DFT results

the HfWVC3(11-20) surface in P3m1, #156 (7.8 Å slab) was studied in GGA-PBEsol, where its work function equals 4.03 eV.

TiNbO4 in I-4m2, #119 was studied in GGA-PBEsol, where its density of states within about 0.2 eV of the Fermi energy equals 0.606 states/eV per atom, its spin polarization near the Fermi level equals 68.05 % and its highest spin moment of any atom equals 0.442 Bohr magnetons.

The neutral nitrogen interstitial (N_{i}) in niobium indium carbide MAX phase in P63/mmc, #194 (periodic cell with 32 atoms) was studied in r²SCAN, where its density of states within about 0.4 eV of the Fermi energy equals 0.461 states/eV per atom.

A (001)-oriented slab of silver (Ag) (~8 Å thick, outermost Ag replaced by Co) was studied in GGA-PBE, where its net spin moment equals 0.96 Bohr magnetons per atom.

Within PBE+D3(BJ), a freestanding sheet of In3Te4 in R-3m, #166 (2-layer) is found to have a density of states within about 0.2 eV of the Fermi energy of 0.217 states/eV per atom.

GaAlS3 in R3c, #161 was studied in GGA-PBE, where its direction-averaged hole mass mh (harmonic mean) equals 0.632 m0.

Within GGA-PBEsol, the Sc2SnO5(001) surface in Cmcm, #63 (10.4 Å slab) is found to have an IP of 5.41 eV.

Within GGA-PBE, platinum substituting for iron (PtFe) in mawbyite (H2PbFe2As2O10) (16.7% Pt substitution) (remark: not the ground state) is found to have an a-axis length of 9.284 Å, a unit-cell parameter b of 6.312 Å, a lattice parameter c of 7.746 Å, an avg. dopant–NN distance (6 neighbors) of 2.034 Å and a volume change per atom of 0.797 %.

the SrCo2As2(101) surface in I4/mmm, #139 (3.8 Å slab) was studied in GGA-PBE, where its surface energy γ equals 0.89 J m-2.

A freestanding sheet of 2H-tungsten ditelluride in P63/mmc, #194 (2-layer) was studied in HSE06@PBE, where its IP equals 4.66 eV.

LaSbOSe2 in P4/nmm was studied in GGA-PBE (remark: without LO-TO splitting), where its highest optical phonon frequency at Γ equals 444 1/cm.

Within MACE-MPA-0 (machine-learned potential), Al3AsP2O12 in C2, #5 is found to have a ΔHf of -2.60 eV atom⁻¹.

TiO2(B) in C2/m was studied in GGA-PBE, where its a-axis length equals 12.28 Å, its unit-cell parameter b equals 3.759 Å, its lattice parameter c equals 6.625 Å, its mass per unit volume equals 3.629 g/cm^3, its mean nearest-neighbour distance equals 1.863 Å and its interaxial angle β in the conventional cell equals 107.0 deg. Experiment gives it a = 12.197, b = 3.754, c = 6.535 Å (on the paper's own axes) and a density of 3.73 g/cm³ (TiO2(B), monoclinic).

The (010) surface of NbMnB2 in Amm2 (9.6 Å film) was studied in GGA-PBE, where its mean nearest-neighbour distance equals 2.004 Å, its extent of the slab's atomic coordinates along the surface normal equals 7.866 Å and its shortest interatomic distance equals 1.660 Å.

Pt5SSe5Te4 in Cm, #8 was studied in PBE+D3(BJ), where its ΔHf equals -0.37 eV atom⁻¹.

TiAgZn3P4 in P-43m, #215 was studied in r²SCAN, where its a-axis length equals 5.625 Å.